DFT results

InMgSe<sub>2</sub>I (P2/m, monoclinic)
functional: GW (G0W0 from PBE)
computed smallest direct gap: 1.564 eV

ordered Sn<sub>0.5</sub>Ge<sub>0.5</sub>Se<sub>0.5</sub>Te<sub>0.5</sub> (R3m, rhombohedral)
functional: hybrid DFT (HSE06)
computed smallest direct gap: 0.777 eV

Li3AsO4 (I4/mmm)
functional: hybrid DFT (HSE06)
computed smallest direct gap: 3.724 eV

ZnCa<sub>2</sub>N<sub>2</sub> (I4/mmm, tetragonal), +0.8% biaxial strain in the (001) plane
functional: GLLB-SC
computed smallest direct gap: 2.528 eV
experimental value: unstrained ZnCa2N2 (crystalline ZnCa2N2, I4/mmm): smallest direct gap = 1.9 eV (powder)

Ta<sub>2</sub>AgLiO<sub>6</sub> (R32, rhombohedral), +3% biaxial strain in the (0001) plane
functional: HSE06@PBE
computed smallest direct gap: 3.989 eV

Cd<sub>3</sub>SeTe<sub>2</sub> (P3m1, trigonal), -0.5% uniaxial strain along [1-100]
functional: PBE0@PBE
computed smallest direct gap: 1.589 eV

cubic barium zirconium oxide, +2.25% shear strain between [001] and [110]
functional: HSEsol
computed smallest direct gap: 4.745 eV
experimental value: unstrained BaZrO3 (cubic perovskite, Pm-3m): smallest direct gap = 4.86 eV (UV-visible transmittance)

ordered Si<sub>0.5</sub>Ge<sub>0.5</sub> (Pmma, orthorhombic), +5.4% shear strain between [010] and [100]
functional: GW (G0W0 from PBE)
computed smallest direct gap: 0.882 eV